Simulation summary

HSE06@PBE predicts that ordered GaSe₀.₅S₀.₅ in P6̄m2, #187 has a computed direct band gap of 1.818 eV.

PBE predicts that ordered InGa₀.₅Al₀.₅O₃ in P6̄m2, #187 (biaxially strained by +2% in the (0001) plane) has a computed direct band gap of 1.802 eV.

HSE06 gives Sc5InN6 in P2/m (+2.4% biaxial strain in the (001) plane, other dimensions held) a computed direct band gap of 1.516 eV.

HSE06@PBE gives BaAl₂HfO₆ in P4/mmm, #123 (cell parameters taken from PbAl₂HfO₆) a computed direct band gap of 4.453 eV.

Experiment gives MgZnO2 (alloy, P63mc) a band gap of 4.5 eV (film). PBE+D3(BJ) gives MgZnO2 in Pmn21 (+2% uniaxial strain along [010]) a computed direct band gap of 1.804 eV.

HSE06 predicts that Pb2TeS in R-3m (+2% uniaxial strain along [11-20]) has a computed direct band gap of 0.913 eV.

GW (G₀W₀@PBE) gives ordered Si₀.₅Ge₀.₅ in Pmma, #51 (shear strain of +5.4% between the [010] and [100] directions) a computed direct band gap of 0.882 eV.

In experiments on LiNbO3 (R3c), the smallest direct gap is 3.8 eV (single crystal, optical absorption). HSE06@PBE predicts that trigonal LiNbO₃ has a computed direct band gap of 5.494 eV.